Within DFT (LDA), rock-salt IRb is found to have a second-order elastic constant C44 of 2.65 GPa, a polycrystalline Poisson's ratio ν (Hill average) of 0.314, a longitudinal acoustic velocity (polycrystalline average) of 2.425 km s⁻¹, an aggregate shear-wave velocity VS of 1.263 km s⁻¹ and a Debye temperature derived from elastic moduli of 118.5 K. Measurements on it find a C44 of 2.78 GPa (cubic, single crystal, 300 K), a Poisson's ratio of 0.303 (isotropic average of measured elastic constants), a longitudinal speed of sound of 2.24 km/s (B1, polycrystal), a transverse speed of sound of 1.179 km/s (NaCl structure, polycrystal, derived from elastic constants and density, VRH average) and a Debye temperature of 103 K.